Simulation summary

Formula, Space group, experiment, Functional, Remark, Result
BaLa₂ZnO₅, I4/mcm, -, DFT-HSE06, -, computed direct gap E_g^dir 4.92 eV
PbZrO₄, P2/c, -, DFT-HSE06, -, computed direct gap E_g^dir 3.43 eV; computed band gap including spin-orbit coupling 3.30 eV
Cs₂LiGaP₂, Ibam, -, DFT-HSE06, -, computed direct gap E_g^dir 2.08 eV
2H-gallium arsenide, -, "GaAs (cubic, F-43m): band gap = 1.42 eV (direct)", DFT-HSE06, -, computed direct gap E_g^dir 1.44 eV
Fe₄Ta₂O₉, P-1, -, DFT-HSE06, -, computed direct gap E_g^dir 2.68 eV
MgZn₄Te₅, P3m1, -, DFT-HSE06, -, computed direct gap E_g^dir 2.23 eV; computed band gap including spin-orbit coupling 1.92 eV
V₂O₅ (vanadium pentoxide), P-3m1, "V2O5 (Pmmn): smallest direct gap = 2.3 eV (powder, diffuse reflectance)", r2SCAN+U, -, computed direct gap E_g^dir 2.33 eV
InAsTe3, R3m, -, DFT-HSE06, -, computed direct gap E_g^dir 1.44 eV; computed band gap including spin-orbit coupling 0.80 eV
Ba₂Zn(PO₄)₂, P-3m1, -, DFT-HSE06, -, computed direct gap E_g^dir 6.58 eV
Li₄Mn₃V₃Sb₂O₁₆, P1, -, r2SCAN+U, -, computed direct gap E_g^dir 0.66 eV
γ-In2S3, P-3m1, "In2S3 (β, I41/amd): smallest direct gap = 2.03 eV (300 K, optical)", DFT-HSE06, -, computed direct gap E_g^dir 1.96 eV
CuGa₂AsTe₂, I-4m2, -, DFT-HSE06, -, computed direct gap E_g^dir 0.94 eV
LaCO, C2/m, -, DFT-r2SCAN, -, computed direct gap E_g^dir 3.40 eV
ZnBeSi₂N₄, Pc, -, DFT-HSE06, -, computed direct gap E_g^dir 5.98 eV
Mg₅Se₄S, R-3m, -, DFT-HSE06, -, computed direct gap E_g^dir 3.54 eV; computed band gap including spin-orbit coupling 2.59 eV
SmInS3, Pmc21, -, DFT-HSE06, 4f levels left out, computed direct gap E_g^dir 2.35 eV; computed band gap including spin-orbit coupling 2.20 eV
Si₄Se₃S, Pmn2₁, -, DFT-HSE06, -, computed direct gap E_g^dir 0.61 eV; computed band gap including spin-orbit coupling 0.56 eV; crystallographic density D_x 3.81 g/cm3; E_hull (compound itself excluded from the hull) 567 meV/atom
NdInO₃ (neodymium indate), Pnma, "optical gap = 4.13 eV (powder, diffuse reflectance)", DFT-HSE06, 4f levels left out, computed direct gap E_g^dir 4.24 eV; computed band gap including spin-orbit coupling 4.23 eV
SnSb₂Te₄, R-3m, -, DFT-HSE06, -, computed direct gap E_g^dir 0.47 eV; computed band gap including spin-orbit coupling 0.11 eV
Cu₃ZrSe₃, P-1, -, DFT-HSE06, -, computed direct gap E_g^dir 0.80 eV; computed band gap including spin-orbit coupling 0.69 eV
Rb₃I₂Br, Immm, -, DFT-HSE06, -, computed direct gap E_g^dir 4.92 eV
CuAu-ordered InAlAs₂, -, -, DFT-HSE06, -, computed direct gap E_g^dir 1.46 eV; crystallographic density D_x 4.75 g/cm3; E_hull (compound itself excluded from the hull) 14 meV/atom
Cu₂CdSiSe₂S₂, C2, -, DFT-HSE06, -, computed direct gap E_g^dir 1.88 eV; computed band gap including spin-orbit coupling 1.85 eV
CaSb2O4, C2/m, -, r2SCAN+rVV10, -, computed direct gap E_g^dir 3.32 eV
inverse spinel Zn2SnO4, Imma, -, DFT-HSE06, -, computed direct gap E_g^dir 2.81 eV; computed band gap including spin-orbit coupling 2.81 eV
LaBi3Te6, R3m, -, DFT-HSE06, -, computed direct gap E_g^dir 1.14 eV
Mg₂SeS, R-3m, -, DFT-HSE06, -, computed direct gap E_g^dir 3.73 eV; computed band gap including spin-orbit coupling 2.76 eV; crystallographic density D_x 3.50 g/cm3; E_hull (compound itself excluded from the hull) 21 meV/atom
Ag₂CdGeTe₂Se₂, C2, -, DFT-HSE06, -, computed direct gap E_g^dir 0.96 eV
BaCe₂EuO₆, Pmn2₁, -, DFT-HSE06, -, computed direct gap E_g^dir 1.46 eV; crystallographic density D_x 6.79 g/cm3; E_hull (compound itself excluded from the hull) 56 meV/atom
Ag₂Ga₂TeSe₃, C2, -, DFT-HSE06, -, computed direct gap E_g^dir 1.36 eV
Ti2GeO6, Ibam, -, DFT-HSE06, -, computed direct gap E_g^dir 5.62 eV; computed band gap including spin-orbit coupling 5.62 eV; crystallographic density D_x 2.48 g/cm3; E_hull (compound itself excluded from the hull) 52 meV/atom
Cu2CdGeTe3Se, Cm, -, DFT-HSE06, -, computed direct gap E_g^dir 0.71 eV; computed band gap including spin-orbit coupling 0.50 eV